Calculations on tetragonal BaLa2FeS5 in #140 (alternating spin-up and spin-down (101) planes) with HSE06 yield a calculated smallest direct gap of 2.404 eV, a largest spin moment on one atom of 3.447 μB and an energy relative to the ferromagnetic start of 4.42 meV per Fe atom.

Calculations on trigonal TiPt2S2Se4 in #164 (-2% (0001) biaxial strain) with HSE06+D3(BJ) yield a calculated smallest direct gap of 0.384 eV.

With AM05, we obtain for La2Y3LuO9 in P3m1 a calculated smallest direct gap of 4.075 eV.

With HSE06, we obtain for a two-dimensional crystal of ordered ZrS1.5Se0.5 a calculated smallest direct gap of 1.707 eV and a hole mass (harmonic mean over directions) of 0.245 m_e.

Calculations on monoclinic HgPbZnCdS4 in #8 with HSE06 yield a calculated smallest direct gap of 2.281 eV.

Calculations on Al4SSe5 in C2/m with HSE06 yield a calculated smallest direct gap of 1.432 eV.

Calculations on stannite Cu2CdGeSe4 in I-42m with r2SCAN0 yield a calculated smallest direct gap of 1.764 eV. When it is measured, the band gap is 1.2 eV (tetragonal stannite, single crystal, 300 K, optical absorption).

Calculations on monoclinic NaTaI6 in #12 (-1% (010) biaxial strain) with r2SCANh yield a calculated smallest direct gap of 1.861 eV.